Calculated properties

DFT (PBE) gives WMoCo6 in P-6m2 a density of states within about 0.4 eV of the Fermi level of 0.893 states/eV per atom, a spin polarisation near the Fermi level of -5.17 % and a largest spin moment on one atom of 0.383 μB.

PET-OMat-S (machine-learned potential) gives CoNiCu intermetallic in P3m1 a volume of 11.1 Å³/atom.

DFT-LDA predicts that an atomically thin sheet of tin disulfide (SnS2) has an electron affinity of 5.42 eV.

LAK gives FePdNi2 intermetallic in Pmm2 a net magnetic moment of 1.28 μB/atom.

DFT-LDA gives SSeZn2 in P3m1 ((4+4) SL) a hole mass (harmonic mean over directions) of 0.338 m_e.

Experimentally, AlAs (F-43m) has a formation enthalpy of -27.8 kcal/mol (298 K). DFT (PBE) predicts that zincblende aluminum arsenide in F-43m has a formation energy of -0.49 eV/atom.

GLLB-SC predicts that an atomically thin sheet of SSeSn has a calculated smallest direct gap of 2.317 eV.

SevenNet-l3i5 (machine-learned potential) predicts that Mg6O4SSe in P-3m1 ((1+1) SL) has a shear modulus (Hill average) of 42.90 GPa, a Young's modulus (Hill average) of 114.7 GPa, an elastic constant C11 of 182.6 GPa, an elastic constant C12 of 111.0 GPa, an elastic constant C13 of 69.44 GPa and an elastic constant C33 of 195.3 GPa.

B3LYP predicts that F2NbO4Ta in P4/mmm ((1+1) SL) has a calculated band gap of 2.95 eV.

PET-OMat-S (machine-learned potential) gives TiSnO4 in P-421m (2 + 2 superlattice) a shear modulus (Hill average) of 86.76 GPa, a Young's modulus (Hill average) of 225.1 GPa, a Poisson's ratio (Hill average) of 0.297, a longitudinal speed of sound in a polycrystal of 7.417 km/s, a transverse speed of sound in a polycrystal of 3.983 km/s and an elastic Debye temperature of 583.8 K.

PBE+D3(BJ) predicts that an atomically thin sheet of SeTeV has a formation energy of -0.37 eV/atom.

HSE06@PBE predicts that an atomically thin sheet of Sb2SeTe2 (double layer, interlayer rotation 180°, Te at the Sb top site) (remark: doubtful) has an ionization energy of 5.32 eV.

SCAN gives the lutetium iridium boride LuIr3B2 in P6/mmm a density of states within about 0.4 eV of the Fermi level of 0.271 states/eV per atom.

In the lab, MoSSe (P3m1) shows an optical gap of 1.68 eV (film, 1 layer, photoluminescence). GW (G0W0@PBE) gives MoSSe in P63mc a calculated band gap of 1.07 eV.

PBE+D3(BJ) predicts that an atomically thin sheet of Bi2SeTe2 has a formation energy of -0.21 eV/atom.

DFT (PBEsol) predicts that SrO2 in I4/mmm has a hole mass (harmonic mean over directions) of 2.318 m_e.